DFT results

Calculations on YB2 (I4/mmm) with DFT-r2SCAN yield a ρλ figure of merit for basal-plane transport of 13.56 10⁻¹⁶ Ω m² and a product of resistivity and electron mean free path along the c direction of 6.598 10⁻¹⁶ Ω m². Calculations on Cd1 Hg3 Te4 (P-43m) with DFT (LDA) yield a ΔE_mix vs. F-43m CdTe and F-43m HgTe of 2.737 meV per atom. With PET-OMAD-S (machine-learned potential), we obtain for Hg3 Zr1 (Pm-3m) a VRH shear modulus G of 30.23 GPa, a VRH-averaged elastic modulus E of 82.56 GPa, an elastic modulus C11 of 128.0 GPa, an elastic modulus C12 of 89.36 GPa, an elastic modulus C44 of 40.85 GPa and a Poisson's ratio (Voigt–Reuss–Hill average) of 0.365. With DFT-PBEsol, we obtain for CdTe (cadmium telluride) (Cmc2_1) a K0 of 41 GPa. In experiments on CdTe (zincblende, F-43m), the bulk modulus is 42.5 GPa (ultrasonic). Calculations on Ga2AlN3 (I-4m2) (-0.5% biaxial strain in the (001) plane) with PBEsol on HSE06 bands+SOC yield a directionally averaged electron mobility at 300 K of 1198 cm² V⁻¹ s⁻¹, an electron mobility (strain-plane average, 300 K) of 1188 cm² V⁻¹ s⁻¹, a mobility of electrons along the normal to the strained plane at T = 300 K of 1219 cm² V⁻¹ s⁻¹, an orientation-averaged mobility of holes at 300 K of 79.75 cm² V⁻¹ s⁻¹, a mean μp within the strained plane at T = 300 K of 85.32 cm² V⁻¹ s⁻¹ and a hole mobility perpendicular to the strained plane at 300 K of 68.62 cm² V⁻¹ s⁻¹. With SCAN, we obtain for bcc tungsten an average volume per atom of 16 A^3/atom. As measured, it has a volume of 15.85 Å³/atom (diffraction). Calculations on AlB2-type zirconium diboride (under biaxial strain of -2.4% in the (11-20) plane, other dimensions fixed) with DFT-PBEsol (remark: without LO-TO splitting) yield a highest phonon wavenumber at q = 0 (without LO–TO splitting) of 858 cm⁻¹. Calculations on AlBN2 (Pm) (+1.8% shear strain between [010] and [100]) with PBEsol on HSE06 bands+SOC yield a directionally averaged electron mobility at 300 K of 142.4 cm² V⁻¹ s⁻¹. Calculations on InBP2 (P3m1) with PET-OMAD-S (machine-learned potential) (remark: without LO-TO splitting) yield a highest phonon wavenumber at q = 0 (without LO–TO splitting) of 692 cm⁻¹. Calculations on NaZnSb (sodium zinc antimonide) (P4/nmm) with DFT-PBEsol yield a unit-cell parameter a of 4.397 Å, a lattice parameter c of 7.398 Å, a D_calc of 4.879 g/cc and an average nearest-neighbor distance of 2.903 Å. Measurements on NaZnSb (P4/nmm) find a = 4.44, c = 7.49 Å (diffraction). With DFT-r2SCAN, we obtain for B2 RuGa (at 6 gigapascals) a N(E) within ~0.2 eV of EF of 0.822 states/eV per atom and an average electron speed at the Fermi level of 5.100 10⁵ m/s. With rev-vdW-DF2, we obtain for AuCu3-type YIn3 (Pm-3m) (remark: without LO-TO splitting) a highest phonon wavenumber at q = 0 (without LO–TO splitting) of 163 cm⁻¹. With PET-OMAD-S (machine-learned potential), we obtain for CuAu-type NaBi a K0 of 30 GPa. With GW (G0W0 from PBE), we obtain for cubic aluminum arsenide a calculated minimum vertical band gap of 2.959 eV. In experiments on it, the smallest direct gap is 3.02 eV. With DFT-r2SCAN, we obtain for P2 Re1 (P6_3/mmc) an average volume per atom of 16 A^3/atom. With DFT-r2SCAN, we obtain for gamma-titanium aluminide (1/1 SL) a phonon-limited in-plane resistivity ρab at 300 K of 14.53 μΩ-cm, a c-axis electron-phonon resistivity at 300 K of 26.20 μΩ-cm, an e-ph coupling constant of 0.383 and a mean free path of electrons at 300 K of 6.123 nm. In experiments on TiAl (phase not stated), the resistivity is 48.5 μΩ cm (fused sample). With LDA (VWN), we obtain for half-Heusler ScNiSb (F-43m) (at 2.5 GPa) (remark: doubtful: the gap is so narrow that the bands may be inverted) a conduction-band effective mass of 0.82 m_0. Calculations on rocksalt tantalum monocarbide (Fm-3m) ((001) in-plane biaxial strain of +0.5%) with DFT-PBEsol yield an intrinsic resistivity at 300 K of 16 μΩ-cm. In experiments on unstrained TaC (Fm-3m), the resistivity is 25 μΩ cm (298 K). Calculations on rhombohedral YOF (R-3m) with PBE0@PBE yield a calculated minimum vertical band gap of 7.591 eV. Measurements on it find a band gap of 7.2 eV (powder). With DFT (LDA), we obtain for B1 rubidium chloride a Poisson's ratio (Voigt–Reuss–Hill average) of 0.306, an aggregate compressional wave velocity VP of 3.359 km/s, an isotropic aggregate VS of 1.776 km/s and a θD from elastic constants of 185.5 K. Measurements on it find a Poisson's ratio of 0.268 (298.15 K), a longitudinal speed of sound of 3.09 km/s (B1, polycrystal), a transverse speed of sound of 1.662 km/s (rock salt, 300 K, Hill average from single-crystal stiffnesses, ultrasonic pulse) and a Debye temperature of 168 K (rocksalt, calorimetric, low-temperature limit). Calculations on Ba2 Cl3 F1 (Pn-3m) with DFT-PBEsol yield a relative permittivity εr (electronic contribution, averaged over directions) of 2.881, a long-wavelength refractive index n∞ averaged over polarisation directions of 1.697 and an optical birefringence (extraordinary minus ordinary) of 0.000. With DFT-PBEsol, we obtain for In (I4/mmm) (+2.4% uniaxial strain along [100]) a N(E) within ~0.2 eV of EF of 0.444 states/eV per atom, an average electron speed at the Fermi level of 15.00 10⁵ m/s, a direction-averaged ωp of 10.75 eV and a ρ0λ averaged over transport directions of 6.885 10⁻¹⁶ Ω m². Experimentally, unstrained In (I4/mmm) has a plasma energy of 10.9 eV (unrestricted Drude plus two-Lorentz fit). With DFT-r2SCAN, we obtain for TiSi3C4 (P-4m2) (+2% biaxial strain in the (001) plane) (remark: doubtful) a hole effective mass mh* harmonically averaged over directions of 0.667 m_0. Calculations on Al5 Ru1 Ti2 (P4/mmm) with LAK yield a N(E) within ~0.2 eV of EF of 0.770 states/eV per atom.